Within DFT (PBEsol), CaMg2Sb2 (P-3m1) (+1.2% uniaxial strain along [1-100]) is found to have a CBM effective mass of 0.29 m₀.

Within SevenNet-0 (machine-learned potential), the barium titanium oxide BaTiO₂ (R3m) (remark: without LO-TO splitting) is found to have a highest Γ-point phonon frequency of 585 cm-1.

the beryllium cadmium oxide Be₃CdO₄ (I4̄2m) (fixed Be₃MgO₄ cell) was studied in DFT (PBE), where its calculated VBM–CBM gap equals 3.33 eV.

Within DFT (PBEsol), GeSc2Te4 (I-4m2) is found to have a mass density of 5.705 g/cc, an avg. NN distance rNN of 2.884 Å, a lattice parameter a of 5.828 Å, a lattice parameter c of 11.53 Å and a mean bond length between the Sc site and its 6 nearest neighbours of 2.902 Å.

FeCo2Ni (P2/m) was studied in SCAN, where its magnetic moment equals 1.74 μ_B/atom.

Within HSE06@PBE, LiInSeTe (I2₁2₁2₁) (+1.5% (001) biaxial strain, out-of-plane dimension fixed) is found to have a calculated smallest direct gap of 2.076 eV.

Within mBJ, the calcium hafnium titanium oxide Ca₃HfTi₂O₉ (P3̄m1) is found to have a CBM effective mass of 0.86 m₀.

Within DFT (PBE), YAl2 (Fd-3m) (+1% biaxial strain in the (001) plane) is found to have a mass density of 3.826 g/cc, an avg. NN distance rNN of 2.948 Å, a shortest Al–neighbor distance in the first coordination shell of 2.792 Å, a longest Al bond length in the first coordination shell of 2.812 Å and a strain perpendicular to the (001) plane of -0.380 %. As measured, unstrained YAl2 (Fd-3m) has a density of 3.933 g/cm³ (X-ray density).

the scandium indium oxide ScInO₃ (R3c) (+0.75% (101̄0) biaxial strain) was studied in TPSS, where its orientationally averaged effective hole mass (harmonic average) equals 1.881 m₀.

the hafnium titanium oxide HfTiO₄ (C2/m) (C2/m atomic arrangement with 75% mixed pairs) was studied in DFT (PBE), where its energy difference ΔE with respect to the C2/m arrangement having 25% dissimilar-atom pairs equals -17.51 meV per atom.

Within DFT (PBE), a 2D slab of Y₂Te₂S (fixed Bi₂Te₂S cell) is found to have a VBM depth below vacuum of 5.87 eV.

Within MACE-MPA-0 (machine-learned potential), the barium strontium titanium oxide BaSr₂Ti₃O₉ (P3̄m1) (+1% (0001) biaxial strain) is found to have a cell volume per atom of 12.7 Å³ per atom.

Within MACE-MPA-0+D3(BJ) (machine-learned potential), 2H-WSe2 (P63/mmc) (-3.6% uniaxial strain along [0001], other dimensions held) (remark: without LO-TO splitting) is found to have a highest Γ-point phonon frequency of 295 cm-1. Experimentally, unstrained WSe2 (P63/mmc) has a highest zone-centre phonon of 310 cm⁻¹ (resonant Raman scattering).

GeSiN2O (Cm) (+3% biaxial strain in the (001) plane) was studied in DFT-LDA, where its longest Si bond length in the first coordination shell equals 1.761 Å and its strain perpendicular to the (001) plane equals -0.983 %.

Within r2SCAN meta-GGA, Sn₂Ge₃Si₃ (Pm) is found to have a lattice parameter a of 7.112 Å, a b-axis lattice constant of 4.106 Å, a lattice parameter c of 7.134 Å, a mass density of 4.559 g/cc, an avg. NN distance rNN of 2.449 Å and a β angle of the conventional unit cell of 109.3 °.

Within GW (G0W0@PBE), GaAl3B2N6 (P3m1) (at 12 GPa) is found to have a calculated smallest direct gap of 5.419 eV.

RuCuAl₄ intermetallic (Cmmm) (-0.5% (100) biaxial strain) was studied in r2SCAN meta-GGA, where its longest Al bond length in the first coordination shell equals 3.135 Å and its strain perpendicular to the (100) plane equals 0.442 %.

Within DFT (PBE), Pb₄SeTe₃ (R3m) is found to have a ΔEf of -0.35 eV/atom.

Within rev-vdW-DF2, SnReSe₂Te₂ (Pm) (under 3 GPa pressure) is found to have a cell volume per atom of 24.0 Å³ per atom.

Within HSE06 hybrid DFT, cuprite (Cu₂O) is found to have a calculated smallest direct gap of 1.958 eV. In experiments on it, the band gap is 2.17 eV (0 K).

Within HSE06 hybrid DFT, TiC3O8 (C2/m) (remark: doubtful: the step to a band edge, which was taken from another method's bands, may not hold here) is found to have a calculated VBM–CBM gap of 0.69 eV.

NaCl-type HfC (uniaxial strain ε = +1% along [001]) was studied in DFT (PBE), where its mass density equals 12.53 g/cc, its avg. NN distance rNN equals 2.320 Å, its shortest Hf–neighbor distance in the first coordination shell equals 2.320 Å, its longest Hf bond length in the first coordination shell equals 2.347 Å and its average lateral strain equals -0.165 %. In experiments on unstrained HfC (NaCl type, Fm-3m), the density is 12.67 g/cm³ (X-ray density).

SnGe4STe4 (R3m) was studied in rVV10, where its calculated smallest direct gap equals 0.753 eV.

the potassium tantalum oxide KTaO₃ (Cmcm) was studied in DFT (PBE), where its ΔEf equals -2.48 eV/atom. Experiment gives KTaO3 (perovskite, Pm-3m) a formation enthalpy of -1408 kJ/mol (powder, calorimetry).

Within DFT (PBEsol), the yttrium scandium gallium nitride YSc₂Ga₂N₅ (R3̄m) is found to have a CBM effective mass of 0.40 m₀.

the scandium gallium aluminum oxide ScGa₂AlO₆ (R3) was studied in SevenNet-l3i5 (machine-learned potential), where its ΔEf equals -2.52 eV/atom.

Within PET-MAD-S 1.6 (machine-learned potential), the potassium tungsten thallium fluoride K₂WTlF₆ (Fm3̄m) is found to have a ΔEf of -2.29 eV/atom.

Ga₂AlAs₂Sb (Imm2) was studied in r2SCAN meta-GGA, where its calculated VBM–CBM gap equals 0.87 eV.

Within PET-OMat-S (machine-learned potential), Ga₂S₂Te (I4/mmm) is found to have a lowest zone-center optical phonon frequency (negative if imaginary) of 26.08 cm-1.

Within WC, the hafnium zirconium oxide Hf₃ZrO₈ (P2/m) (under 3 GPa pressure) is found to have a CBM effective mass of 0.88 m₀.

A 2D slab of GeSb₂SeTe₃ (isotropic in-plane strain of +1.5%) was studied in DFT (PBEsol) (remark: doubtful), where its VBM depth below vacuum equals 5.13 eV.

the iridium palladium nickel silicide IrPd₂NiSi₄ (Pm) was studied in PET-OMat-S (machine-learned potential) (remark: without LO-TO splitting), where its highest Γ-point phonon frequency equals 421 cm-1.